DFT results

The (0001) surface of KGd2H2S2 (space group R-3m) was studied in r2SCAN, where its vacuum work function equals 1.77 eV.
CmAs (space group Fm-3m) was studied in r2SCAN, where its cell volume per atom equals 26.2 A^3/atom.
Within r2SCAN, hexagonal Al3BC (space group P63/mmc, No. 194) is found to have a bulk modulus of 142 GPa.
The (011) surface of orthorhombic Zr4IrPt3Au4 (space group Amm2, No. 38) was studied in LDA, where its surface energy γ equals 1.98 J m⁻².
Within G0W0 with spin-orbit coupling, GaSbO4 (space group P21212) is found to have a calculated energy band gap of 3.97 eV.
Within HSE06, orthorhombic SrAl2O4 (space group Pnma, No. 62) is found to have a calculated E_g^dir of 6.25 eV and a calculated band gap with SOC of 6.25 eV. Experiment gives SrAl2O4 (P21) an optical gap of 6.5 eV (onset of fundamental absorption in VUV spectra).
Within r2SCAN, orthorhombic Pt5Cu2Si (space group Pbam, No. 55) is found to have a shear elastic modulus of 56 GPa and an E of 157 GPa.
Within r2SCAN, rhombohedral RuV(BO3)2 (space group R-3, No. 148) is found to have an enthalpy of formation of -2.19 eV/atom.
The (100) surface of cubic Cu3MnS4 (space group P-43m, No. 215) was studied in r2SCAN, where its surface energy γ equals 0.54 J m⁻².
Within r2SCAN+rVV10, SrNb2Se4 (space group Pbcm) is found to have a shear elastic modulus of 38 GPa and an E of 97 GPa.
Within r2SCAN+rVV10, Mg7AlSbTe7 (space group Pmm2) is found to have a shear elastic modulus of 15 GPa and an E of 39 GPa.
trigonal Ti2Os3Si (space group P-3m1, No. 164) was studied in r2SCAN, where its cell volume per atom equals 13.9 A^3/atom.
Interstitial H (H_i) in rhombohedral Sn2O3 (space group R-3, No. 148) was studied in the study of a defect in DD-RSH-CAM (with r2SCAN+rVV10's lattice and size correction), where its defect acceptor level above the VBM (DD-RSH-CAM) equals 2.49 eV, its min(E_T − E_V, E_C − E_T) for the deepest defect level in DD-RSH-CAM equals 1.48 eV, its DD-RSH-CAM donor level of H_i below the conduction band minimum equals 1.48 eV and its E_f(H_i⁺) at the VBM (DD-RSH-CAM, relative to H2 gas) equals -0.62 eV.
Within r2SCAN+rVV10, orthorhombic As4Se3 (space group Pnma, No. 62) is found to have a magnetic moment per atom of 0.00 μB/atom.
orthorhombic Li2SnV2O6 (space group Pnma, No. 62) was studied in r2SCAN+U, where its density equals 4.92 g cm⁻³ and its formation energy ΔE_cp relative to the most competing phases equals 27 meV/atom.
Within r2SCAN, cubic KAs3O6 (space group Pa-3, No. 205) (spin-paired calculation) is found to have a cell volume per atom of 13.4 A^3/atom.